{"compound": "Rh2CdSn", "space_group": "Fm-3m", "system": "(110) surface, 4.5 Å film", "method": "DFT (PBEsol)", "surface energy [J/m²]": 1.3}
{"compound": "monoclinic iridium platinum silicide IrPtSi2(001) surface", "space_group": "P2_1/m", "system": "thickness t = 12.2 Å", "method": "optB86b-vdW", "density of states within about 0.2 eV of the Fermi level [states/eV per atom]": 0.306}
{"compound": "tetragonal lead(II) oxide (PbO)", "space_group": "P4/nmm", "experimental value": "smallest direct gap = 2.84 eV (300 K, optical absorption)", "method": "HSE06@PBE", "calculated smallest direct gap [eV]": 3.302}
{"compound": "triclinic zinc cadmium mercury telluride ZnCd2Hg3Te6", "space_group": "P1", "method": "HSEsol", "remark": "doubtful: it includes the strain energy of another functional's geometry", "energy of mixing from ZnHgTe2 and CdHgTe2 in the Cm structure [meV/atom]": 1.515}
{"compound": "orthorhombic Cs2SnGeBr3Cl3", "space_group": "Pmmm", "method": "PBE+D3", "remark": "doubtful: the cell and its end members may not have kept one structure", "energy of mixing from Cs2SnGeBr6 and Cs2SnGeCl6 in the P4/mmm structure [meV/atom]": -0.191}
{"compound": "rhombohedral GeSi5N8", "space_group": "R-3m", "method": "DFT (PBE)", "lattice constant a [Å]": 5.561, "lattice constant c [Å]": 13.69}
{"compound": "cubic intermetallic Ag3W", "space_group": "Fm-3m", "method": "vdW-DF-cx", "bulk modulus [GPa]": 169}
{"compound": "Hf3Se5S", "system": "ultrathin sheet", "method": "hybrid DFT (HSE06)", "remark": "doubtful: it includes the strain energy of another functional's geometry", "energy of mixing from HfSe2 and HfS2 as such sheets [meV/atom]": -0.293}